DFT results

Within DFT (PBEsol), Pr2CuS4 (praseodymium copper sulfide) (space group I4/mmm, No. 139) (at a pressure of 3 GPa) is found to have a magnetization M of 0.54 μ_B/atom.
MgZnGe2O6 (space group R3) (-1.2% uniaxial strain along [11-20]) was studied in DFT (PBEsol), where its cell parameter along the c axis equals 13.87 angstrom, its D_calc equals 5.597 g/cm3, its mean nearest-neighbour distance equals 1.896 angstrom, its shortest Zn–X distance (X in the first shell) equals 1.981 angstrom, its maximum first-shell bond length around zinc equals 1.991 angstrom and its mean transverse strain ε_trans equals 0.372 %.
Al4Hf3C6 (aluminum hafnium carbide) (space group R-3m, No. 166) was studied in DFT (PBEsol), where its atomic volume equals 11.8 Å3/atom.
Within DFT (PBEsol), Li2O (lithium oxide) (space group Fm-3m, No. 225) (under biaxial strain of +1.6% in the (111) plane, other dimensions fixed) (remark: without LO-TO splitting) is found to have a highest phonon wavenumber at q = 0 (without LO–TO splitting) of 523 cm-1. In experiments on unstrained Li2O (antifluorite, Fm-3m), the highest zone-centre phonon is 520 cm⁻¹ (powder, Raman spectroscopy).
Si2C3 (space group Imma, No. 74) (at a pressure of 3 GPa) was studied in DFT (PBEsol), where its atomic volume equals 9.2 Å3/atom.
IrCo3Si4 (iridium cobalt silicide) (space group R3, No. 146) (+1.5% [0001]/[1-100] shear strain) was studied in HSE06 hybrid DFT (remark: doubtful: the step to a band edge, which was taken from another method's bands, may not hold here), where its calculated smallest valence-to-conduction band gap at the same k-point equals 0.187 eV.
Within PET-OMAD-S (machine-learned potential), B11 TiAg (space group P4/nmm) (+1.5% biaxial strain in the (001) plane, other dimensions held) is found to have a strain energy per atom of 5.165 meV atom⁻¹ and an average in-plane stress (tensile positive) of 3.179 GPa.
Within CHGNet 0.3.0 (machine-learned potential), Cs2NaAlF6 (space group Fm-3m) (on the lattice of Cs2NaFeF6) is found to have an isotropic aggregate V_P of 3.100 km s⁻¹, a polycrystalline shear wave velocity of 1.402 km s⁻¹ and a θ_D from elastic constants of 181.3 K.
Within rev-vdW-DF2, Mn2Ge2Se3Te (space group Pm, No. 6) is found to have an electronic density of states near the Fermi level (within about 0.2 eV) of 0.274 states/eV per atom, a spin polarisation in the vicinity of the Fermi level of -15.89 % and a largest atomic spin magnetic moment of 4.262 Bohr magnetons.
Ba3ZrSn2O9 (space group P4/mmm) was studied in WC, where its m_h* (harmonic average over directions) equals 1.545 m0.
Si2CGe (space group R3m) was studied in r2SCAN meta-GGA, where its atomic volume equals 15.2 Å3/atom.
CrSi2 (space group P6422) (+2.4% uniaxial strain along [0001]) was studied in r2SCAN meta-GGA, where its mean transverse strain ε_trans equals -0.496 %.
Within rSCAN, wurtzite GaAs is found to have a total energy per atom referenced to the zinc-blende (B3) structure of 10.60 meV atom⁻¹.
Within HSE06@PBE, AlTaO4 (space group C2/m) (+4.5% uniaxial strain along [010], other dimensions held) is found to have a calculated band gap of 5.80 eV.
Al2In4As3Sb3 (space group Amm2, No. 38) (at a pressure of 3 GPa) was studied in r2SCAN meta-GGA, where its a-axis length equals 16.41 angstrom, its lattice constant b equals 5.502 angstrom, its cell parameter along the c axis equals 6.244 angstrom, its D_calc equals 6.501 g/cm3, its mean nearest-neighbour distance equals 2.684 angstrom and its avg. NN distance at the Al site (5 neighbors) equals 2.735 angstrom.
WSe3 (tungsten selenide) (space group P-421m, No. 113) was studied in r2SCAN+D3(BJ), where its formation enthalpy equals -0.01 eV per atom.
ZnNaCO3F (space group P-6m2, No. 187) (at a pressure of 4 GPa) was studied in r2SCAN meta-GGA, where its electron effective mass equals 0.45 m0.
Within PET-OMat-S (machine-learned potential), intermetallic NiFe (space group Pmm2, No. 25) is found to have an atomic volume of 11.2 Å3/atom. In the lab, NiFe (P4/mmm) shows a volume of 11.49 Å³/atom (diffraction).
Within DFT-LDA, ZrHf3S6Se2 (space group Pm, No. 6) (ε_biax = +1.5% in the (001) plane) is found to have an electron effective mass of 0.45 m0.
intermetallic Fe2CoPt (space group P-6m2, No. 187) was studied in EAM (force field) (remark: without LO-TO splitting), where its highest phonon wavenumber at q = 0 (without LO–TO splitting) equals 299 cm-1.
Within Stillinger-Weber (force field), CdHgZn3Te5 (space group Cc) is found to have a Voigt–Reuss–Hill shear modulus of 18.78 GPa, a Young's modulus (Voigt–Reuss–Hill average) of 49.88 GPa, a highest phonon frequency at q = 0 for the cell used in the calculation of 269.6 cm-1, a total energy minus that of the Cm configuration in which 33% of pairs are unlike of -0.044 meV atom⁻¹, a polycrystalline Poisson's ratio ν (Hill average) of 0.328 and an isotropic aggregate V_P of 3.425 km s⁻¹.
Hf2Au (space group I4/mmm) (+1.5% biaxial strain in the (001) plane) was studied in PET-OMat-S (machine-learned potential) (remark: without LO-TO splitting), where its highest phonon wavenumber at q = 0 (without LO–TO splitting) equals 160 cm-1.
Within r2SCAN+SOC, Nb (space group Im-3m) is found to have an atomic volume of 18.0 Å3/atom. Experiment gives Nb (Im-3m) a volume of 18.07 Å³/atom (diffraction).
Y3Sc2InN6 (space group P3m1) (+1% biaxial strain in the (0001) plane) was studied in PET-MAD-S 1.6 (machine-learned potential), where its strain energy per atom equals 3.072 meV atom⁻¹ and its average in-plane stress (tensile positive) equals 3.674 GPa.
Within DFT (PBEsol), TiBaO2S (space group Pm, No. 6) (uniaxial [010] strain of -2.4%) is found to have a m_h* (harmonic average over directions) of 0.669 m0.
TaW3Mo3 (space group Cm) was studied in EAM (force field) (remark: without LO-TO splitting), where its highest phonon wavenumber at q = 0 (without LO–TO splitting) equals 253 cm-1.
Within PBE+D3(BJ), BiK2SbF12 (space group Cmmm, No. 65) (uniaxial [100] strain of +3%) is found to have a calculated smallest valence-to-conduction band gap at the same k-point of 3.393 eV.
Within DFT (PBE), CoBaSO (space group Cmcm, No. 63) is found to have a maximum first-shell bond length around barium of 3.306 angstrom.
Within GW (G₀W₀@PBE), ilmenite-type LiAsO3 (space group R-3) (-0.8% biaxial strain in the (0001) plane) is found to have a calculated smallest valence-to-conduction band gap at the same k-point of 6.556 eV.
Within DFT-LDA, Ti3TaSi8 (titanium tantalum silicide) (space group C222, No. 21) is found to have an electronic density of states near the Fermi level (within about 0.4 eV) of 0.272 states/eV per atom.
Within DFT (PBE), Mg2CdIn2SiO8 (space group Cm) is found to have an electron effective mass of 0.26 m0.
Within DFT-LDA, W3MoO12 (space group P4/mmm) (+1% biaxial strain in the (110) plane) is found to have an out-of-plane strain normal to (110) of -0.790 %.